When BP (#194) (+0.75% biaxial strain in the (0001) plane) is calculated with HSE06 hybrid DFT, the calculated direct band gap is 1.357 eV and the hole effective mass (harmonic mean over directions) is 0.379 m₀. Experimentally, BP (F-43m) has a smallest direct gap of 4.25 eV (film, photo- and electroreflectance). We ran HSE06@PBE on CaGa2Te4 (#66) and found that its calculated direct band gap is 1.170 eV. We ran r2SCAN meta-GGA on In2O3 (#12) (at 8 GPa) and found that its calculated direct band gap is 1.548 eV. When In2O3 (cubic, Ia-3) at ambient pressure is measured, the band gap is 2.8 eV (direct). When CSY2 (#166) is calculated with HSE06 hybrid DFT, the calculated direct band gap is 0.764 eV. When ordered Sc0.6Ga0.4N (#119) is calculated with HSE06 hybrid DFT, the calculated direct band gap is 3.221 eV. When orthorhombic O5V2 (#59) is calculated with HISS, the calculated direct band gap is 4.431 eV and the hole effective mass (harmonic mean over directions) is 2.392 m₀. In experiments on O5V2 (Pmmn), the smallest direct gap is 2.3 eV (powder, diffuse reflectance). When AgAlMgSe3 (#8) is calculated with r2SCAN meta-GGA, the calculated direct band gap is 1.445 eV. When B2F3I3 (#174) (at 1 GPa) is calculated with GW (G0W0 from PBEsol), the calculated direct band gap is 4.621 eV. When MgCu2F12 (P-4m2) (at 0.5 GPa) is calculated with PBE0, the calculated direct band gap is 2.326 eV. We ran MS-PBEl on Cd3Se5TeZn3 (#156) and found that its calculated direct band gap is 0.705 eV. We ran r2SCAN+D3(BJ)-ATM on C6H9N3S2 (#4) (-2.4% biaxial strain in the (001) plane) and found that its calculated direct band gap is 2.186 eV. We ran HSE06+D3(BJ) on MoS4Te2W2 (#156) and found that its calculated direct band gap is 0.778 eV.